First-principles data

Task: estimate the PET-MAD-S 1.6 (machine-learned potential) result for cubic ScN ((001) in-plane biaxial strain of -0.75%).
Answer: volume per atom 11 Å³/atom
When unstrained ScN (Fm-3m) is measured, the volume is 10.94 Å³/atom (diffraction).

Q: What does PET-MAD-S 1.6 (machine-learned potential) give for HfTiO4 in I-4m2 (+0.75% biaxial strain in the (001) plane) (remark: without LO-TO splitting)?
A: The highest phonon wavenumber at q = 0 (without LO–TO splitting) is 658 cm-1.